V3As2Se3 in P-62m (+4.5% shear strain between [0001] and [1-100]) was studied in LDA (remark: not the ground state), where its magnetic moment per atom equals 0.38 μB/atom. ordered VSe0.5S0.5 in P-6m2 was studied in GGA-PBEsol (remark: not the ground state), where its magnetic moment per atom equals 0.94 μB/atom. Within r²SCAN, Mg3IrFeO6 in R-3c is found to have a magnetic moment per atom of 0.46 μB/atom. Within GGA-PBEsol, Pt2Co3AgAl6 in P-3m1 is found to have a magnetic moment per atom of 0.11 μB/atom. BaNiCr3O8 in R-3m was studied in PBE+U, where its magnetic moment per atom equals 0.61 μB/atom. A sheet of MnBr2 (+0.5% biaxial strain in its plane) was studied in LDA (VWN), where its magnetic moment per atom equals 1.67 μB/atom. Within LDA, NiFe in Pm-3m (5 GPa) is found to have a magnetic moment per atom of 1.65 μB/atom. Experimentally, Fe0.5Ni0.5 (alloy, Fm-3m) at ambient pressure has a saturation moment per atom of 1.56 μB (single crystal, 300 K, disordered, volume magnetization). Within HSE, Li2Mn3GaO8 in R-3m is found to have a magnetic moment per atom of 0.57 μB/atom. CoPd in P-6m2 (+0.75% uniaxial strain along [0001]) was studied in GGA-PBE, where its magnetic moment per atom equals 1.14 μB/atom. Experiment gives unstrained CoPd (phase not stated) a saturation moment per atom of 1.16 μB. Within GGA-PBE, gamma′-Fe4C (biaxially strained by +3% in the (001) plane, cell otherwise fixed) is found to have a magnetic moment per atom of 1.72 μB/atom. ZnMnTe2 in Pmmm (cell parameters taken from CdMnTe2) was studied in GGA-PBEsol, where its magnetic moment per atom equals 0.00 μB/atom. CoAl2O4 (cobalt(II) aluminate) in Fd-3m was studied in WC (remark: not the ground state), where its magnetic moment per atom equals 0.43 μB/atom. Within WC, Cr2Se3 (chromium sesquiselenide) in R-3 is found to have a magnetic moment per atom of 0.00 μB/atom. CeAlSn in I41md (-0.8% biaxial strain in the (001) plane) was studied in GGA-PBEsol, where its magnetic moment per atom equals 0.33 μB/atom. TiMoS2Te2 in P-6m2 (+0.75% biaxial strain in the (0001) plane) was studied in PBE+D3(BJ), where its magnetic moment per atom equals 0.04 μB/atom. Within r²SCAN, CoNi2OF4 in Cmc21 is found to have a magnetic moment per atom of 0.38 μB/atom. ordered Zn0.5Cd0.5Ni2O4 in I-4m2 was studied in GGA-PBE, where its magnetic moment per atom equals 0.29 μB/atom. Within GGA-PBEsol, MnIr3 in Cmcm (ε_biax = +1% in the (001) plane) is found to have a magnetic moment per atom of 0.00 μB/atom. HfMoZrTiO8 in P2 was studied in r²SCAN, where its magnetic moment per atom equals 0.17 μB/atom. Within BLYP, VMn2AlO6 in R3 (remark: not the ground state) is found to have a magnetic moment per atom of 1.00 μB/atom. Within r²SCAN, Sr4Ni6MoO16 in Fmm2 is found to have a magnetic moment per atom of 0.00 μB/atom. MnSe (manganese monoselenide) in R-3m (ε_biax = +2% in the (0001) plane) was studied in PBEsol+U, where its magnetic moment per atom equals 0.00 μB/atom. spinel nickel(II) chromite in Fd-3m (-2.25% [001] uniaxial strain) was studied in BLYP, where its magnetic moment per atom equals 0.57 μB/atom. In experiments on unstrained NiCr2O4 (spinel, Fd-3m), the saturation moment per atom is 0.043 μB. Within SCAN, LuMn6Sn4Ge2 in P6/mmm is found to have a magnetic moment per atom of 1.09 μB/atom. Within GGA-PBEsol, Mg3CoF8 in Cmmm (biaxially strained by +2% in the (100) plane, cell otherwise fixed) is found to have a magnetic moment per atom of 0.25 μB/atom. Co2WReO8 in P2 was studied in GGA-PBEsol, where its magnetic moment per atom equals 0.42 μB/atom. Within LDA, NiAs-type CrTe in P63/mmc (remark: not the ground state) is found to have a magnetic moment per atom of 0.00 μB/atom. In experiments on it, the saturation moment per atom is 1.065 μB (10 K, magnetisation against field). O3-potassium chromium disulfide was studied in TASK, where its magnetic moment per atom equals 0.75 μB/atom. VPtS4 in P2/m was studied in rSCAN, where its magnetic moment per atom equals 0.19 μB/atom. Within PBE+D3(BJ), WVS2Se2 in P3m1 (ε_biax = +1% in the (0001) plane) is found to have a magnetic moment per atom of 0.14 μB/atom. Within r²SCAN, TlMnNiF6 in Imma is found to have a magnetic moment per atom of 0.22 μB/atom. FeAu2F8 in P21/c was studied in r²SCAN, where its magnetic moment per atom equals 0.36 μB/atom.